Computed values

AuAl<sub>8</sub> [I4/mmm], +1.5% biaxial strain parallel to (100), zero out-of-plane strain by r²SCAN => mean distance to the nearest neighbour 2.826 Å, shortest distance from Al to its first shell of neighbours 2.821 Å, longest distance from Al to its first shell of neighbours 2.879 Å
Ti4PdPtNi2Si4 [Pm] by r²SCAN => hole mass (harmonic mean over directions) 1.127 m_e
Ag<sub>2</sub>CdBr<sub>2</sub>I<sub>2</sub> [P1] by HSE06 => formation energy -0.7 eV/atom
LaFe2Sn [P63/mmc], on the lattice of LaFe2Ge by HSE06 => calculated band gap 0.0 eV
Sn3PdNi12 [P4/mmm] by PBEsol => magnetic moment 0.1 μB/atom
Co<sub>2</sub>BiAsS<sub>2</sub> [P2<sub>1</sub>] by HSE06 => calculated smallest direct gap 1.439 eV, hole mass (harmonic mean over directions) 0.331 m_e
Ca<sub>3</sub>Al<sub>3</sub>Sn<sub>2</sub>NbO<sub>14</sub> [P321] by DD-RSH-CAM => calculated smallest direct gap 6.416 eV
ZrMnPt<sub>2</sub> [Pmmm], biaxially strained by +0.5% in the (001) plane by PBEsol (remark: not the ground state) => magnetic moment 0.0 μB/atom
tetragonal perovskite SZO, under an applied pressure of 12 GPa by DD-r2SCANH => calculated band gap 6.3 eV
iodine [I4/mmm], under an applied pressure of 6 GPa by PBEsol+D3(BJ) => volume 29 Å³/atom [measured: I (Cmce) at ambient pressure: volume = 42.63 Å³/atom (diffraction)]
Ag<sub>2</sub>HgPbS<sub>2</sub>Te<sub>2</sub> [C2], ε_[010] = -2%, uniaxial by PBEsol => volume 29 Å³/atom
stannite-type Cu<sub>2</sub>HgSnSe<sub>4</sub>, biaxially strained by -1.2% in the (001) plane by CAM-B3LYP => calculated band gap 2.7 eV [measured: unstrained Cu2HgSnSe4 (tetragonal, I-42m): band gap = 0.17 eV]
VWS3Se [No. 156], P = 2 GPa by rVV10 => volume 18 Å³/atom
VFeCoNi [Pmmm], with the lattice vectors of VRuCoNi by PBEsol+DMFT => calculated band gap 0.0 eV
CdZn<sub>5</sub>S<sub>5</sub>Se [P3m1] by Stillinger-Weber (force field) => bulk modulus 81 GPa
Zr<sub>4</sub>MoN<sub>4</sub> [I4/m], +1.5% biaxial strain parallel to (001), zero out-of-plane strain by PET-MAD-S 1.6 (machine-learned potential) => energy relative to the unstrained cell 9.410 meV/atom, mean in-plane stress, positive in tension 7.592 GPa